Simulation summary

According to DFT (PBEsol), a two-dimensional (2D) nanosheet of NbMoS4 has a near-Fermi-level density of states (DOS, window half-width ≈ 0.2 eV) of 0.491 states/eV per atom.
At the r2SCAN+D3(BJ) level, NbPtTe4 (P2/m) shows a near-Fermi-level density of states (DOS, window half-width ≈ 0.2 eV) of 0.619 states/eV per atom.
At the DFT (PBE) level, a two-dimensional (2D) nanosheet of WNbS3Se (uniaxial strain ε_yy = +0.75%, y in-plane and ⊥ shortest lattice vector) shows a near-Fermi-level density of states (DOS, window half-width ≈ 0.2 eV) of 0.513 states/eV per atom, a strain energy per atom of 0.446 meV atom⁻¹ and a uniaxial stress (tension positive) of 0.806 N/m.
At the rSCAN level, W shows a near-Fermi-level density of states (DOS, window half-width ≈ 0.2 eV) of 0.437 states/eV per atom and an average v_F of 8.509 10⁵ m/s.
According to DFT (PBE), Fe5Rh4Cu (P4/m) has a near-Fermi-level density of states (DOS, window half-width ≈ 0.2 eV) of 0.938 states/eV per atom, a spin polarization P close to the Fermi level of -77.40 % and a maximum local spin moment of 3.220 μ_B.
According to r2SCAN+rVV10, FeBi2SnO6 (Cm) (remark: not the ground state) has a near-Fermi-level density of states (DOS, window half-width ≈ 0.2 eV) of 0.124 states/eV per atom, a spin polarization P close to the Fermi level of -67.45 % and a maximum local spin moment of 3.378 μ_B.
According to r2SCAN meta-GGA, Ta2Mo (Fmmm) has a near-Fermi-level density of states (DOS, window half-width ≈ 0.2 eV) of 0.831 states/eV per atom and an average v_F of 6.003 10⁵ m/s.
According to rSCAN, FeCoPt (C2/m) has a near-Fermi-level density of states (DOS, window half-width ≈ 0.2 eV) of 0.771 states/eV per atom, a spin polarization P close to the Fermi level of -65.26 % and a maximum local spin moment of 3.028 μ_B.
At the DFT (PBEsol) level, NaSb (F-43m) shows a near-Fermi-level density of states (DOS, window half-width ≈ 0.2 eV) of 1.846 states/eV per atom, an average v_F of 3.194 10⁵ m/s and a total energy with respect to the P21/c structure of 1017 meV atom⁻¹.
At the DFT (PBEsol) level, anti-ThCr2Si2-type Er2BiO2 (I4/mmm) (at 4 GPa) (remark: doubtful) shows a near-Fermi-level density of states (DOS, window half-width ≈ 0.2 eV) of 2.663 states/eV per atom.
According to r2SCAN meta-GGA, HfZrNbN3 (I4mm) (-2% biaxial strain in the (110) plane) (remark: doubtful: the average over energy may be far from the value at the Fermi level itself, and can even change the other way) has a near-Fermi-level density of states (DOS, window half-width ≈ 0.2 eV) of 0.315 states/eV per atom.
According to DFT (PBEsol), TlAuP2 (R3m) has a near-Fermi-level density of states (DOS, window half-width ≈ 0.2 eV) of 0.605 states/eV per atom and an average v_F of 5.959 10⁵ m/s.
At the DFT-LDA level, GeTaCSn (Pmm2) shows a near-Fermi-level density of states (DOS, window half-width ≈ 0.2 eV) of 0.583 states/eV per atom.
At the DFT (PBEsol) level, rock-salt YSe (at 1 GPa) shows a near-Fermi-level density of states (DOS, window half-width ≈ 0.2 eV) of 0.487 states/eV per atom, an average v_F of 8.603 10⁵ m/s and a melting temperature T_m of 2391 K. In the lab, YSe (Fm-3m) at ambient pressure shows a melting point of 2390 K (polycrystal, visual polythermal analysis).
At the DFT (PBEsol) level, ErYInCd (F-43m) (on the lattice of ErYHgCd) shows a near-Fermi-level density of states (DOS, window half-width ≈ 0.2 eV) of 1.984 states/eV per atom, an average v_F of 1.329 10⁵ m/s, a spin polarization P close to the Fermi level of -63.86 % and a maximum local spin moment of 2.441 μ_B.
At the DFT-LDA level, CuGaSe2 (P4/mmm) (under uniaxial strain of -1.5% in the [001] direction) shows a near-Fermi-level density of states (DOS, window half-width ≈ 0.2 eV) of 0.388 states/eV per atom and an average v_F of 7.640 10⁵ m/s.